First-principles data

MACE-MPA-0 (machine-learned potential) run on LiLuC2O6 (R-3) finished: lowest zone-centre optic mode frequency (negative when imaginary) = 104.2 cm-1
GAM run on TiWRhAl3 (Amm2) finished: V/N = 14.8 Å3/atom
LAK run on PtSi (Cmcm) finished: DOS within ~0.2 eV of EF = 0.253 states/eV per atom, ⟨vF⟩ = 5.580 10⁵ m/s
PET-OMat-S (machine-learned potential) run on Fe5Al4Si (P4/mmm), (110)-plane biaxial strain: +1.5% (remark: without LO-TO splitting) finished: top zone-centre optical mode = 346 cm-1
GGA-PBEsol run on TaNbRu3 (Cmcm) (remark: without LO-TO splitting) finished: top zone-centre optical mode = 247 cm-1
BLYP run on In2Ga2As3Sb (P3m1), at a pressure of 0.5 GPa finished: computed VBM–CBM gap = 0.00 eV
OFR2 run on Hf2VNbN4 (P3m1) (remark: doubtful: it includes the strain energy of another functional's geometry) finished: formation energy from the elements = -1.56 eV/atom
GFN1-xTB (tight binding) run on Ga2Al2P3Sb (R3m) finished: single-crystal elastic constant C44 = 27.14 GPa, Poisson's ratio (Voigt–Reuss–Hill average) = 0.306, HV (empirical estimate) = 4.607 GPa, polycrystalline longitudinal elastic wave velocity vl = 5.444 km s⁻¹, polycrystalline shear wave velocity = 2.877 km s⁻¹, Debye temperature derived from elastic moduli = 336.8 K
BLYP run on Li2RbPSe2S2 (Fmm2) finished: computed VBM–CBM gap = 1.97 eV
PET-MAD-S 1.6 (machine-learned potential) run on CuSn4 (Ccce) (remark: doubtful; without LO-TO splitting) finished: top zone-centre optical mode = 158 cm-1
GGA-PBEsol run on W2V2Si3Ge (Pm) finished: V/N = 14.1 Å3/atom
HSE run on Ta3RuCN3 (Pm) finished: V/N = 10.8 Å3/atom
HSE run on ErCoAg (Imma), on the lattice of ErCoZn finished: DOS within ~0.2 eV of EF = 0.491 states/eV per atom, spin polarization near EF = 4.12 %, maximum atom-resolved spin moment = 2.837 μ_B
r2SCAN+D3(BJ)-ATM run on Ga3AlP2Sb2 (Amm2), lattice fixed to that of Ga3AlP2As2 finished: computed VBM–CBM gap = 0.67 eV
r²SCAN run on HfAlC2 (P4/mmm), +2.4% [001] uniaxial strain finished: lattice parameter a = 3.184 Å, c-axis length = 4.564 Å, mass per unit volume = 8.235 g/cm^3, average nearest-neighbor distance = 2.252 Å, shortest C nearest-neighbour distance = 2.252 Å, largest C–ligand distance in the first coordination shell = 2.282 Å
PET-MAD-S 1.6 (machine-learned potential) run on SrLaS2F (P4/nmm) (remark: doubtful: the cell is unstable against strain in DFT) finished: single-crystal elastic constant C44 = 7.87 GPa, Poisson's ratio (Voigt–Reuss–Hill average) = 0.346, polycrystalline longitudinal elastic wave velocity vl = 4.394 km s⁻¹, polycrystalline shear wave velocity = 2.132 km s⁻¹, Debye temperature derived from elastic moduli = 246.4 K
PBEsol+D3(BJ)-ATM run on Ta2O5 (Cmmm), [001], [100] shear strain component = +4.5% finished: ε∞ (isotropic average) = 5.410, static refractive index n(0) averaged over directions = 2.326; vs experiment: unstrained Ta2O5 (phase not stated): electronic permittivity = 4.84 (refractive index squared), refractive index = 2.28 (at 400 nm)
HSE12+SOC run on YRu2GeSi (I4mm), (001)-plane biaxial strain: +1% (remark: doubtful: the average over energy may be far from the value at the Fermi level itself, and can even change the other way) finished: DOS within ~0.2 eV of EF = 0.320 states/eV per atom
HISS run on Pb2SnSe3 (P21/m) finished: computed minimum direct band gap = 0.339 eV; vs experiment: Pb2SnSe3 (alloy, Fm-3m): band gap = 0.1 eV (film, doped, 2 K, infrared Landau-level magneto-spectroscopy)
GGA-PBEsol run on AlVO4 (F-43m), (001)-plane biaxial strain: +1% finished: lowest zone-centre optic mode frequency (negative when imaginary) = 34.23 cm-1
GGA-PBEsol run on Mg2HfZr3In6 (I4mm), at a pressure of 4.5 GPa finished: lowest zone-centre optic mode frequency (negative when imaginary) = 53.86 cm-1
r²SCAN run on Rb2InH5 (I4mm) finished: formation energy from the elements = -0.13 eV/atom
AM05 run on Rb2SnH6 (Fm-3m) finished: hole effective mass mh* harmonically averaged over directions = 0.999 m0
HSE run on MgB (R-3m) finished: computed VBM–CBM gap = 0.00 eV
LDA run on HfTi2Sn (Pmmm) finished: DOS within ~0.2 eV of EF = 1.090 states/eV per atom, ⟨vF⟩ = 2.707 10⁵ m/s
PET-OMat-S (machine-learned potential) run on MnAlSn (Pnma), (001)-plane biaxial strain: -1.6% finished: lowest zone-centre optic mode frequency (negative when imaginary) = 84.29 cm-1
GGA-PBEsol run on CaAuAgGe2 (I-4m2), lattice fixed to that of CaAuCuGe2 finished: DOS within ~0.2 eV of EF = 0.266 states/eV per atom
r2SCAN+D3(BJ) run on Hf2SSe2Te (P3m1), +1.5% [11-20] uniaxial strain finished: mean lateral strain ε_lat = -0.285 %
HSE run on YAg2Al3 (P6/mmm) finished: formation energy from the elements = -0.37 eV/atom
PET-OMAD-S (machine-learned potential) run on Sr2PdAgN (P4/mmm) finished: lowest zone-centre optic mode frequency (negative when imaginary) = 53.52 cm-1
r²SCAN run on BSi2Sb (I-42d) finished: formation energy from the elements = 0.13 eV/atom
MACE-MPA-0 (machine-learned potential) run on SrHg2Mg2 (I4/mmm) (remark: without LO-TO splitting) finished: top zone-centre optical mode = 209 cm-1